First-principles data

calcite-type GaBO3 [R-3c]
functional: r²SCAN
computed energy band gap: 4.98 eV

Li2O [Pn-3m]
functional: PBE+D4
computed energy band gap: 2.75 eV
experiment: Li2O (Fm-3m): optical gap = 6.6 eV (optical absorption)

InGaAlAs3 [P3m1]
functional: revTPSS
computed energy band gap: 0.27 eV

barium hydride [Fm-3m, cubic]
functional: PBE+U
computed energy band gap: 1.25 eV

P2Te [P4/nmm, tetragonal]
functional: DFT-LDA
computed energy band gap: 0.00 eV

YAgSeTe [R3m, rhombohedral], in the LaAgSeTe lattice
functional: PBE+D3(BJ)
computed energy band gap: 1.20 eV

ZrTaSiN [R3m, rhombohedral], in the ZrVSiN lattice
functional: DFT-LDA
computed energy band gap: 0.00 eV

Ni5Ga3 [Cmmm, orthorhombic], uniaxial strain ε = +2% along [100]
functional: revPBE
computed energy band gap: 0.00 eV

ZrPtSi [F-43m], on the lattice of TiPtSi
functional: HSE
computed energy band gap: 2.03 eV

Y2HfZrO7 [Cm, monoclinic]
functional: GW (G0W0 from PBE)
computed energy band gap: 5.86 eV

ordered W0.5Mo0.5O3 [Cmcm, orthorhombic], (001) in-plane biaxial strain of -4.5%
functional: GGA-PBEsol
computed energy band gap: 0.41 eV

zinc blende scandium mononitride
functional: WC
computed energy band gap: 2.36 eV
experiment: ScN (Fm-3m): band gap = 0.9 eV

HgZnTe2 [P63mc]
functional: HSE
computed energy band gap: 0.60 eV

Y3In5N8 [Cmm2, orthorhombic], (001) plane strained biaxially by +2.4%, remaining dimensions unchanged
functional: HSE06@PBE
computed energy band gap: 1.64 eV

Pb7S4Se3 [R-3m, rhombohedral], R-3m configuration, 14% heteroatomic pairs
functional: GGA-PBE
computed energy band gap: 0.55 eV

In2GaP3 [P3m1, trigonal], uniaxial strain ε = +1.5% along [0001]
functional: GW (G0W0 from PBE)
computed energy band gap: 1.15 eV

ordered MgBr1.5I0.5 [P3m1, trigonal], under 2 GPa
functional: DFT-LDA
computed energy band gap: 2.80 eV

GaB5As6 [Pmm2, orthorhombic], uniaxial strain ε = -2% along [001]
functional: HSE06@PBE
computed energy band gap: 0.93 eV

HfTiS4 [P-3m1], +2.4% uniaxial strain along [0001]
functional: HSE03
computed energy band gap: 0.84 eV

cotunnite-type strontium hydride, (001) in-plane biaxial strain of -2.4%
functional: TPSS
computed energy band gap: 3.40 eV

VNbO4 [I-4m2, tetragonal], ISPIN = 1
functional: PBE+rVV10L
computed energy band gap: 0.00 eV

2H-aluminum nitride
functional: PBE+D3(BJ)
computed energy band gap: 4.37 eV
experiment: band gap = 6.1 eV (direct)

ordered Ge1.5Si1.5N4 [P-6, hexagonal], (0001) plane strained biaxially by -3%, remaining dimensions unchanged
functional: GGA-PBE
computed energy band gap: 3.69 eV

MoCo2Si6 [P-3m1, trigonal], under 5 GPa
functional: GGA-PBEsol
computed energy band gap: 0.00 eV